According to DFT (r2SCAN), hexagonal RbZr₂O₂N in P6₃/mmc has a volume of 14.1 Å³/atom.
According to DFT (r2SCAN), ScAlO3 perovskite in Pnma has an electron self-trapping energy of 0.57 eV, a depth of the self-trapped electron's level of 1.45 eV and a depth of the level of an electron self-trapped on Sc of 1.45 eV.
According to DFT (r2SCAN), cubic Ba₆Sr₂₁O₂₆ (barium strontium oxide) in Fm-3m has a volume of 18.4 Å³/atom.
According to DFT (r2SCAN), Dion–Jacobson CsLaTa₂O₇ has a density of 7.14 g/cm³, an energy above competing phases of 6 meV/atom and a cohesive energy of 6.86 eV/atom.
At the DFT (r2SCAN) level, MnP-type iridium monosilicide shows a bulk modulus of 228 GPa.
At the DFT (r2SCAN) level, orthorhombic Zr₂TaSi₂ (zirconium tantalum silicide) in Cmmm shows a volume of 17.5 Å³/atom.
At the DFT (r2SCAN) level, triclinic Ba₂GaRhSe₅ (barium gallium rhodium selenide) in P-1 shows a volume of 27.8 Å³/atom.
At the DFT (r2SCAN) level, monoclinic Al₉O₁₄ (aluminum oxide) in C2/m (remark: the magnetic order is undecided) shows a largest atomic moment of 0.24 μB, a magnetisation of 0.05 T, a size of the spin polarisation at Fermi level of 100 % and a lead of parallel spins over the best other order of 0.0 meV per magnetic atom.
At the hybrid DFT (HSE06) level, cubic disilver sulfide in Pn-3m shows a formation energy of -0.15 eV/atom. In experiments on Ag2S (P21/c), the formation enthalpy is -32.6 kJ/mol.
At the DFT (r2SCAN) level, orthorhombic lanthanum orthotantalate in Pna2₁ shows an electronic permittivity of 4.71, a lowest optical vibration at Γ of 39 cm⁻¹, a highest vibration at Γ, with the longitudinal shift of 882 cm⁻¹ and a mean frequency of the polar vibrations of 112 cm⁻¹. When LaTaO4 (monoclinic P21/c) is measured, the electronic permittivity is 4.63 (ceramic, 300 K, infrared reflectivity fit).
At the r2SCAN+rVV10 level, triclinic Fe₃Al₂Si₃ (iron aluminum silicide) in P-1 shows a shear modulus of 135 GPa and a Young's modulus of 326 GPa. Experimentally, it has a shear modulus of 102 GPa (polycrystal, 98% dense, ultrasonic sound velocities) and a Young's modulus of 249 GPa (polycrystal, 98% dense, ultrasonic sound velocities).
According to DFT (r2SCAN), orthorhombic Na-Au-In compound NaAuIn₄ in Cmcm has a volume of 24.5 Å³/atom.